{"compound": "Hf3TiAl2C2", "space_group": "P3m1, no. 156", "system": "under biaxial strain of -0.75% in the (10-10) plane", "method": "r2SCAN meta-GGA", "density of states within about 0.2 eV of the Fermi energy [states/eV per atom]": 0.300, "strain-induced change in total energy [meV atom⁻¹]": 1.928, "mean in-plane stress (negative in compression) [GPa]": -2.600}
{"compound": "Fe2Co3Ni3", "space_group": "P-4m2, no. 115", "method": "PW91", "magnetic moment per atom [μB per atom]": 1.49}
{"compound": "PdSe2O5", "space_group": "C2/c", "system": "-1% biaxial strain in the (010) plane", "method": "HSE06@PBE", "theoretical energy gap [eV]": 2.49}
{"compound": "SnSSe", "system": "sheet, -2.4% uniaxial strain along a shortest lattice vector", "method": "DFT (PBEsol)", "hole effective mass (harmonic mean over directions) [m₀]": 0.308, "strain-induced change in total energy [meV atom⁻¹]": 5.089, "σ_2D (uniaxial, tensile positive) [N/m]": -1.716}
{"compound": "MnCo2", "space_group": "P-3m1", "method": "PET-OMat-S (machine-learned potential)", "average volume per atom [A^3/atom]": 10.2}
{"compound": "AlGaMgSe4", "space_group": "R3m, no. 160", "method": "DFT (PBEsol)", "remark": "doubtful: it includes the strain energy of another functional's geometry", "formation energy per atom [eV per atom]": -0.74}
{"compound": "L12 FeNi3", "space_group": "Pm-3m", "system": "+1.5% uniaxial strain along [001]", "method": "r2SCAN meta-GGA", "magnetic moment per atom [μB per atom]": 1.32, "measured": "unstrained FeNi3 (Pm-3m): saturation moment per atom = 1.183 μB (magnetic induction)"}
{"compound": "GeSi3C4", "space_group": "Pmm2", "method": "PET-OMat-S (machine-learned potential)", "remark": "doubtful: it includes the strain energy of another functional's geometry", "formation energy per atom [eV per atom]": 0.55}
{"compound": "PbGe5Si10", "space_group": "P1", "method": "PET-MAD-S 1.6 (machine-learned potential)", "isotropic shear modulus μ (Hill approximation) [GPa]": 45.18, "Young's modulus (Voigt–Reuss–Hill average) [GPa]": 113.1}
{"compound": "Mn6InGaC2", "space_group": "P4/mmm, no. 123", "system": "under biaxial strain of -3% in the (001) plane", "method": "DFT (PBE)", "remark": "doubtful", "strain-induced change in total energy [meV atom⁻¹]": 34.19}
{"compound": "ordered W0.5Mo0.5Te2", "system": "ultrathin sheet, biaxial strain ε_∥ = +0.8%", "method": "r2SCAN meta-GGA", "valence band maximum below the vacuum level [eV]": 4.99}
{"compound": "hexagonal close-packed Re", "system": "under uniaxial strain of +1.6% in the [1-100] direction", "method": "r2SCAN meta-GGA", "average volume per atom [A^3/atom]": 14.8, "measured": "unstrained Re (P63/mmc): volume = 14.71 Å³/atom (diffraction)"}
{"compound": "HfSnS4", "space_group": "Cmmm, no. 65", "method": "rSCAN", "density of states within about 0.2 eV of the Fermi energy [states/eV per atom]": 0.035}
{"compound": "ZrSi2O6", "space_group": "C222, no. 21", "system": "under biaxial strain of -2.4% in the (001) plane", "method": "DFT-LDA", "remark": "doubtful", "hole effective mass (harmonic mean over directions) [m₀]": 1.879}
{"compound": "ordered Ba0.5Sr0.5Ge3", "space_group": "Fm-3m, no. 225", "method": "PET-MAD-S 1.6 (machine-learned potential)", "K_0 [GPa]": 50}
{"compound": "Se5S", "space_group": "P1", "system": "+2% uniaxial strain along [001]", "method": "GLLB-SC", "hole effective mass (harmonic mean over directions) [m₀]": 0.498}
{"compound": "Ti4PdPt3Ge4", "space_group": "P-43m, no. 215", "method": "DFT-LDA", "m_e* [m₀]": 0.53}
{"compound": "Sn4C3Ge", "space_group": "P63mc", "method": "DFT-LDA", "average volume per atom [A^3/atom]": 17.7}
{"compound": "NaCuVO4", "space_group": "Cmcm, no. 63", "method": "LAK", "magnetic moment per atom [μB per atom]": 0.14}
{"compound": "KAlTi2O6", "space_group": "Pmm2, no. 25", "method": "r2SCAN meta-GGA", "remark": "doubtful: it includes the strain energy of another functional's geometry", "formation energy per atom [eV per atom]": -2.95}
{"compound": "rock-salt NaBr", "space_group": "Fm-3m, no. 225", "method": "HSE03", "theoretical energy gap [eV]": 5.21, "measured": "band gap = 7.1 eV"}
{"compound": "Al", "space_group": "I4/mmm, no. 139", "method": "DFT (PBE)", "density of states within about 0.4 eV of the Fermi energy [states/eV per atom]": 0.392}
{"compound": "HfZr3W2N6", "space_group": "P-3m1, no. 164", "method": "MACE-MPA-0 (machine-learned potential)", "isotropic shear modulus μ (Hill approximation) [GPa]": 101.7, "Young's modulus (Voigt–Reuss–Hill average) [GPa]": 269.6, "single-crystal elastic constant C11 [GPa]": 379.1, "single-crystal elastic constant C12 [GPa]": 151.3, "single-crystal elastic constant C13 [GPa]": 207.2, "single-crystal elastic constant C33 [GPa]": 469.6}
{"compound": "In2AlP2As", "space_group": "P3m1, no. 156", "method": "MACE-MPA-0+D3(BJ) (machine-learned potential)", "formation energy per atom [eV per atom]": -0.25}